Task: estimate the HSE06 result for BeGe₂N₄Zn (Pc, #7).
Answer: calculated least direct gap 3.99 eV and calculated band gap with spin-orbit coupling 3.99 eV

Task: estimate the HSE06 result for Ba₄O₁₀Ti₃ (Cmce, #64).
Answer: calculated least direct gap 4.23 eV, density 5.60 g/cm³ and energy above competing phases 11 meV/atom

Task: estimate the HSE06 result for ordered K₀.₅Na₁.₅Pd₅P₁₀ (P1̄, #2).
Answer: calculated least direct gap 1.34 eV

Task: estimate the HSE06 result for BiSiS3 (R-3).
Answer: calculated least direct gap 1.79 eV

Experimentally, Li2ZnSnS4 (Pc) has a band gap of 2.87 eV (powder, diffuse reflectance).
Task: estimate the HSE06 result for Li2ZnSnS4 (Pmn21).
Answer: calculated least direct gap 3.03 eV and calculated band gap with spin-orbit coupling 3.02 eV

Q: What does HSE06 give for Bi₇O₁₈Ta₃ (C2/m, #12)?
A: The calculated least direct gap is 3.68 eV.

Q: What does HSE06 give for Ba₂N₃Nb (C2/c, #15)?
A: The calculated least direct gap is 2.97 eV, the calculated band gap with spin-orbit coupling is 2.95 eV, the density is 5.65 g/cm³ and the energy above competing phases is -120 meV/atom.

Experimentally, Al2SiO5 (P-1) has a band gap of 9.4 eV (kyanite, 300 K, normal-incidence specular reflectance) and a density of 3.6 g/cm³ (kyanite, specific gravity).
Q: What does HSE06 give for kyanite (Al2SiO5) (P-1)?
A: The calculated least direct gap is 7.83 eV, the density is 3.67 g/cm³ and the energy above competing phases is 12 meV/atom.

Task: estimate the HSE06 result for Cu₂O₄Sr (I4₁/a, #88).
Answer: calculated least direct gap 2.31 eV

Experimentally, Ga1.5Al0.5O3 (alloy, monoclinic beta, C2/m) has a band gap of 5.15 eV (film, XPS energy loss onset).
Q: What does HSE06 give for ordered Ga₁.₅Al₀.₅O₃ (R3, #146)?
A: The calculated least direct gap is 5.45 eV.

Task: estimate the HSE06 result for HgCd35Te28Se8 (P-4m2).
Answer: calculated least direct gap 1.04 eV

Q: What does HSE06 give for cubic holmium digermanate (remark: 4f levels left out)?
A: The calculated least direct gap is 5.38 eV.